DFT results

According to DFT-PBEsol, intermetallic Hg₂Al (space group Cmmm, #65) has a computed band gap of 0.00 eV.
At the AM05 level, BaSnSSe (space group Pmm2, #25) shows a computed band gap of 0.54 eV.
At the DFT-HSE06 level, intermetallic NbAu₃ (space group P4/nmm, #129) shows a computed band gap of 0.00 eV.
According to DFT-HSE06, AgAlO2 (space group P63/mmc) has a computed band gap of 2.88 eV. In the lab, AgAlO2 (Pna21) shows a band gap of 2.8 eV (powder).
According to HSEsol, W3Mo5 (space group C2) has a computed band gap of 0.00 eV.
According to r2SCAN+D3(BJ), SrAl₂S₄ (strontium aluminum sulfide) (space group I422, #97) has a computed band gap of 4.33 eV.
At the DFT-PBEsol level, MgCd3Se4 (space group R3m) (on the lattice of MgCd3S4) shows a computed band gap of 1.08 eV.
At the HISS level, intermetallic La₂RuPd (space group Amm2, #38) shows a computed band gap of 0.00 eV.
According to DFT-PBEsol, RuAl2 (space group Fddd) (+0.5% biaxial strain in the (100) plane) (remark: doubtful: the gap is so narrow that the bands may be crossed or inverted) has a computed band gap of 0.04 eV. Experiment gives unstrained RuAl2 (Fddd) a band gap of 0.3 eV (polycrystal, 95% dense, Arrhenius fit of resistivity above 500 K).
According to HSE12, ZrTaSi (zirconium tantalum silicide) (space group I4/mmm, #139) (+1.5% shear strain between [001] and [100]) has a computed band gap of 0.00 eV.
According to DFT (LDA), intermetallic FePtPdCu (space group F222, #22) has a computed band gap of 0.00 eV.
At the DFT-HSE06 level, BaBePH (space group P3m1) shows a computed band gap of 2.10 eV.
At the DFT-PBEsol level, intermetallic TiRh₅ (space group Cmmm, #65) shows a computed band gap of 0.00 eV.
According to HSE12s, intermetallic Rh₂PdZn₃ (space group P4/mmm, #123) has a computed band gap of 0.00 eV.
According to DFT-HSE06, KAgZnS₂ (potassium silver zinc sulfide) (space group P2/c, #13) (on the lattice of KAgCdS2) has a computed band gap of 2.93 eV.
According to r2SCAN+SOC, Y₆C₃Se₂S (space group C2/m, #12) (remark: doubtful: the gap is so narrow that the bands may be crossed or inverted) has a computed band gap of 0.08 eV.
At the r2SCAN+rVV10 level, WMo3Se8 (space group P-6m2) (-0.75% uniaxial strain along [11-20]) shows a computed band gap of 0.99 eV.
At the BEEF-vdW level, SnWS4 (space group P2/m) shows a computed band gap of 0.00 eV.
According to DFT-HSE06, Ba₂SrPbPt₂O₆ (space group Cm, #8) has a computed band gap of 1.86 eV.
According to DFT-HSE06, Sc₂PbTiO₆ (scandium lead titanium oxide) (space group R3, #146) has a computed band gap of 3.79 eV.
At the optB88-vdW level, Ca₂CdTe₂S (space group Immm, #71) shows a computed band gap of 0.74 eV.
At the HISS level, Nd₂Ni₂GeSi (space group P6̄m2, #187) shows a computed band gap of 0.00 eV.
According to r2SCAN-L, intermetallic TiAg₃ (space group P6₃/mmc, #194) (-2% biaxial strain in the (0001) plane) has a computed band gap of 0.00 eV.
At the WC level, ScAlN2 (space group P4/nmm) (at 4.5 GPa) shows a computed band gap of 0.15 eV.
At the DFT-HSE06 level, Cs3SeO4F (space group P-43m) shows a computed band gap of 5.92 eV.
According to DFT-HSE06, chalcopyrite ZnSnSb₂ (-3% uniaxial strain along [110]) has a computed band gap of 0.36 eV. In the lab, unstrained ZnSnSb2 (chalcopyrite, I-42d) shows a band gap of 0.4 eV.
At the PBEsol+DMFT level, Mg₃NbN₃ (magnesium niobium nitride) (space group Cmcm, #63) shows a computed band gap of 0.00 eV.
According to r2SCAN-L, Cu₅Ge (copper germanide) (space group R32, #155) has a computed band gap of 0.00 eV.
According to WC, intermetallic Cu₂GaZn₃ (space group P4̄m2, #115) has a computed band gap of 0.00 eV.
According to HSEsol, intermetallic FeNi₅ (space group P4/mmm, #123) has a computed band gap of 0.00 eV.
According to DFT-PBEsol, Ba₃Mg₂As₄ (barium magnesium arsenide) (space group C2/m, #12) (at 1.5 GPa) has a computed band gap of 0.00 eV.
According to DFT-PBEsol, In₂Ga₄N₄SbAs (space group C2, #5) has a computed band gap of 0.00 eV.